Si₃₉BC₃₉As in P1
functional: r2SCAN meta-GGA
r2SCAN electronic dielectric constant: 6.76

ScGa₂ in Imma, (001)-oriented surface
functional: r2SCAN meta-GGA
work function φ: 3.3 eV

BaPbSeBrF in P4/nmm
functional: optB86b-vdW
atomic volume: 28 A^3/atom

β-Li₃VO₄
functional: r2SCAN+rVV10
atomic volume: 10 A^3/atom
expt.: volume 10.65 Å³/atom (diffraction)

Ca₆Bi₂S₉ in C2/c
functional: G0W0 with spin-orbit coupling
calculated energy band gap: 1.7 eV

Ba₂Fe₂OSe₂F₂ in I4/mmm
functional: r2SCAN meta-GGA
ΔEf: -2.3 eV atom⁻¹

RhPt2Cu in Cmmm
functional: r2SCAN meta-GGA
bulk modulus B: 249 GPa

Ba₃Ti₂O₅Br₂ in I4/mmm
functional: r2SCAN+rVV10
atomic volume: 18 A^3/atom

Mg₇Cd₃Zn₂As₈ in Pmm2
functional: r2SCANh
atomic volume: 24 A^3/atom

K₂MoO₄ in Fd3̄m
functional: r2SCAN meta-GGA
crystal density: 3.24 g cm⁻³
signed distance to the hull of all other phases (positive above): 40 meV per atom
E_coh per atom: 4.91 eV atom⁻¹
expt.: K2MoO4 (monoclinic, C2/m): density 3.105 g/cm³ (X-ray powder diffraction)

SbS2 in P-3m1, (0001) surface
functional: r2SCAN+rVV10
work function φ: 5.6 eV

PtCuZn₂ in I4/mmm
functional: r2SCAN meta-GGA
modulus of rigidity: 48 GPa
Young modulus: 130 GPa

Zr₁₂Ta₅C₁₆O₂ in P3̄m1
functional: r2SCAN meta-GGA
crystal density: 8.53 g cm⁻³
signed distance to the hull of all other phases (positive above): 44 meV per atom
E_coh per atom: 7.87 eV atom⁻¹
total density of states (TDOS) at EF: 0.20 per eV per atom

Cu₅Si in C2/m, (001)-oriented surface
functional: the study of adsorption in HSE06+D4 (starting from r2SCAN's structures)
H adsorption energy (HSE06+D4): -0.06 eV
energy of adsorption of CO from the D4-corrected HSE06 hybrid functional: -0.52 eV
ΔΔE_ads(H − CO) with the D4-corrected HSE06 hybrid functional: 0.45 eV

ordered AlSb₀.₃₇₅As₀.₆₂₅ in P4̄2m
functional: r2SCAN+rVV10
crystal density: 3.96 g cm⁻³
signed distance to the hull of all other phases (positive above): 33 meV per atom
E_coh per atom: 3.79 eV atom⁻¹

ZrGa2Ge in Cmcm
functional: r2SCAN meta-GGA
atomic volume: 18 A^3/atom